First-principles data

Formula & Space group & System & Method & Remark & Result & experiment \\
\hline
CuTaS3 & Pnma & +1.5% biaxial strain in the (001) plane & r2SCAN & - & calculated minimum direct band gap 0.733 eV & CuTaS3 (Pnma): optical gap = 1.0 eV (roughly, at an unstated temperature, by diffuse reflectance, on a powder) \\
Fe5CoSe6 & P-3m1 & - & PET-OMat-S (machine-learned potential) & - & minimum optical phonon frequency ω$_{min}$ at the Γ point (imaginary modes negative) 34.76 cm-1 & - \\
Mg$_{5}$Al & P2/m, no. 10 & - & PBE & - & near-Fermi-level density of states (DOS, window half-width ≈ 0.4 eV) 0.390 states/eV per atom & - \\
tetragonal NbHfMg₂O₆ & P4/mmm, #123 & - & PBEsol & - & atomic volume 12.9 Å³ per atom & - \\
MnCl$_{2}$ & - & isolated sheet & LDA+U & - & largest single-site spin moment (m$_{max}$) 4.426 Bohr magnetons & - \\
RuCoPdSi$_{6}$ & I4mm, no. 107 & - & PBE & - & near-Fermi-level density of states (DOS, window half-width ≈ 0.2 eV) 0.412 states/eV per atom & - \\
tetragonal rutile SnO$_{2}$ & - & uniaxially strained by +2% along [001], zero transverse strain & HSE06@PBE & - & calculated energy band gap 2.43 eV & SnO2 (P42/mnm): band gap = 3.5 eV (n-type electrode) \\
tetragonal perovskite PbTiO$_{3}$ & - & ε$_{biax}$ = -0.5% in the (001) plane & SCAN & - & atomic volume 13.1 Å³ per atom & unstrained PbTiO3 (P4mm): volume = 12.63 Å³/atom (diffraction) \\
ZrS$_{2}$ & Fm$\bar{3}$m, no. 225 & - & SevenNet-l3i5 (machine-learned potential) & - & minimum optical phonon frequency ω$_{min}$ at the Γ point (imaginary modes negative) 186.7 cm-1 & - \\
Sc$_{2}$InN$_{3}$ & P4/mmm, no. 123 & under uniaxial strain of +4.5% in the [001] direction & HSEsol & doubtful: the step to a band edge, which was taken from another method's bands, may not hold here & calculated minimum direct band gap 1.307 eV & - \\
Ta$_{2}$WCrN$_{2}$ & P4mm, no. 99 & - & PET-OMat-S (machine-learned potential) & - & atomic volume 11.9 Å³ per atom & - \\
SnGeSe$_{2}$ & Cm, no. 8 & - & PBE & doubtful: it includes the strain energy of another functional's geometry & ΔE$_{f}$ -0.33 eV/atom & - \\
AlIn$_{2}$GaO$_{6}$ & R3, no. 146 & - & PBEsol & doubtful & orientationally averaged effective hole mass (harmonic average) 1.849 m0 & - \\
WHf$_{3}$Se$_{2}$Te$_{6}$ & P3m1, no. 156 & - & LDA & doubtful: it includes the strain energy of another functional's geometry & ΔE$_{f}$ -0.57 eV/atom & - \\
NbVN2 & Cm & - & MACE-MPA-0 (machine-learned potential) & - & G$_{Hill}$ 125.8 GPa; aggregate Young's modulus Y (VRH) 333.1 GPa; ω$_{max}$(Γ) of the simulation cell 584.4 cm-1; E − E(Pmm2 ordering) -5.079 meV atom⁻¹ & - \\
MgZn3S3Se & R3m & +1.5% uniaxial strain along [1-100] & PET-OMAD-S (machine-learned potential) & - & atomic volume 20.9 Å³ per atom & - \\